crystal, space group, system, functional, volume [A^3/atom], measured
Cd3S2Te, "Cc, monoclinic", -, r²SCAN, 28.4, -
Re2SSeTe2, "R3m, rhombohedral", -, r2SCAN+rVV10, 22.2, -
CuAu-type NbIr, -, -1% uniaxial strain parallel to [001], PET-OMAD-S (machine-learned potential), 15.5, unstrained NbIr (P4/mmm): volume 15.68 Å³/atom (diffraction)
L12 PdCu3, "Pm-3m, cubic", +0.75% uniaxial strain parallel to [110], PET-OMat-S (machine-learned potential), 12.8, unstrained PdCu3 (Pm-3m): volume 12.56 Å³/atom (diffraction)
H8N2ClF, "F-43m, cubic", under 2.5 GPa pressure, MS2, 7.4, -
Fe3Pt2Pd, "Imma, orthorhombic", "spin-polarized, FM", r²SCAN, 13.8, -
BaSrSn4, "P2/m, monoclinic", -, SevenNet-0 (machine-learned potential), 34.9, -
PtTi7, Fm-3m, -, PET-OMAD-S (machine-learned potential), 16.1, -